First-principles data

Crystal & Symmetry & System & Method & Remark & Result & measured \\
\hline
ordered Mg$_{0.5}$Cd$_{0.25}$Hg$_{0.25}$Te & P3m1, trigonal & - & hybrid DFT (HSE06) & without LO-TO splitting & highest phonon wavenumber at q = 0 (without LO–TO splitting) 266 cm-1 & - \\
TaHfGe & Fmmm, orthorhombic & - & r2SCAN+SOC & - & formation enthalpy -0.54 eV/atom & - \\
Sb$_{2}$Te$_{3}$ (antimony tritelluride) & Cm, monoclinic & - & MGGAC & - & calculated E$_{gap}$ 0.44 eV & Sb2Te3 (rhombohedral tetradymite-type, R-3m): band gap 0.26 eV (4.2 K, tunnelling spectroscopy) \\
Nb$_{2}$Ti$_{2}$CN$_{3}$ & Amm2, orthorhombic & - & hybrid DFT (HSE06) & - & calculated E$_{gap}$ 0.00 eV & - \\
Cd5HgS6 & P31m & on the lattice of Cd5HgSe6 & mBEEF & - & calculated minimum direct band gap 1.209 eV & - \\
ZrIn2Si & I4/mmm & - & PBEsol+SOC & - & density of states within about 0.2 eV of the Fermi energy 0.565 states/eV per atom; average band velocity magnitude at E$_{F}$ 5.095 10⁵ m/s & - \\
Hf$_{2}$ZrSe$_{4}$Te$_{2}$ & P3m1, trigonal & - & optB88-vdW & - & density of states within about 0.2 eV of the Fermi energy 0.198 states/eV per atom & - \\
SnHgCu$_{2}$STe$_{2}$Se & Cm, monoclinic & - & MS-PBEl & doubtful: it includes the strain energy of another functional's geometry & formation enthalpy -0.16 eV/atom & - \\